* Pb3Sn3S4Se2 (space group C2/m, No. 12): HSE06 computed VBM–CBM gap 0.0 eV
* InGa3PBi3 (space group Pmm2, No. 25): LAK computed VBM–CBM gap 0.0 eV
* Cd2SnMg2Se5 (space group I4mm, No. 107): r2SCAN+rVV10 computed VBM–CBM gap 0.0 eV
* AuAl (space group Cmcm, No. 63): PBEsol computed VBM–CBM gap 0.0 eV; vs lab value: AuAl (monoclinic B31, P21/m): band gap = 0 eV (metallic, no gap)
* Rh4Fe (space group R-3m, No. 166), 4 GPa: LDA computed VBM–CBM gap 0.0 eV
* V4Ru8Ga3Si (space group Pmmm, No. 47), -3% [010] uniaxial strain, lateral dimensions fixed: PBEsol computed VBM–CBM gap 0.0 eV
* ScHfAu4 (space group C2/m, No. 12), [001], [010] shear strain component = +1.5%: r2SCAN computed VBM–CBM gap 0.0 eV
* InPbSb (space group Cm, No. 8): PBEsol computed VBM–CBM gap 0.0 eV
* BaEu2Cu6Al3 (space group C2/m, No. 12): HSE06 computed VBM–CBM gap 0.0 eV
* delafossite silver indium oxide (space group R-3m, No. 166), -3% biaxial strain parallel to (11-20): GAM computed VBM–CBM gap 0.6 eV; vs lab value: unstrained AgInO2 (α, delafossite, R-3m): band gap = 1.92 eV
* Ba4Sb2S (space group I4/mmm, No. 139): MN12-SX computed VBM–CBM gap 1.1 eV
* VNb5Sn2 (space group P-4m2), +0.8% biaxial strain in the (100) plane: r2SCAN computed VBM–CBM gap 0.0 eV
* bismuth nickelate (BiNiO3) (space group R-3c, No. 167): HSE06 computed VBM–CBM gap 0.0 eV; vs lab value: BiNiO3 (triclinic distorted perovskite, P-1): band gap = 1.1 eV (powder, soft X-ray emission and absorption)
* Mg2Cd2S3Se (space group Cmm2, No. 35): r2SCAN computed VBM–CBM gap 2.4 eV
* NaCuGa2Te4 (space group I-42m): LDA computed VBM–CBM gap 0.0 eV
* Ca2NiAu3Ga4 (space group P-4m2, No. 115), ε_biax = +3.6% in the (100) plane, all other strains zero: HISS computed VBM–CBM gap 0.0 eV
* HfAlIr2 (space group Fm-3m, No. 225): HSE03 computed VBM–CBM gap 0.0 eV
* lithium tetraselenophosphate (Li3PSe4) (space group Pmn21, No. 31), -0.8% biaxial strain parallel to (010): PBEsol computed VBM–CBM gap 1.8 eV
* CaTiIrAl (space group P-42m): TASK computed VBM–CBM gap 0.2 eV
* Mg4Pd2GaAl (space group P-62m, No. 189): r2SCAN computed VBM–CBM gap 0.0 eV
* germanium diselenide (GeSe2) (space group I-42d, No. 122), +0.8% biaxial strain parallel to (001): evGW@r2SCAN computed VBM–CBM gap 3.4 eV; vs lab value: unstrained GeSe2 (amorphous): optical gap = 2.24 eV (298 K, approximate)
* rock-salt cesium chloride: GW (G0W0@PBE) computed VBM–CBM gap 7.6 eV; vs lab value: CsCl (Pm-3m): band gap = 8.1 eV
* NaAg3TiTe4 (space group P-43m, No. 215): sX-LDA computed VBM–CBM gap 1.7 eV
* HfTiRh6 (space group P4/mmm, No. 123), -1.2% biaxial strain parallel to (001): r2SCAN computed VBM–CBM gap 0.0 eV
* Mg2Zn3S2Te3 (space group R3m), -3% uniaxial strain along [1-100], other dimensions held: r2SCAN computed VBM–CBM gap 1.0 eV
* La2Co2SiGeP2 (space group P21/m, No. 11), nonmagnetic calculation: HSE06 computed VBM–CBM gap 0.0 eV
* MoSe2 (space group P-6m2), at 1 GPa: HSE06+D3 computed VBM–CBM gap 1.4 eV; vs lab value: MoSe2 (P63/mmc): band gap = 1.1 eV (n-type)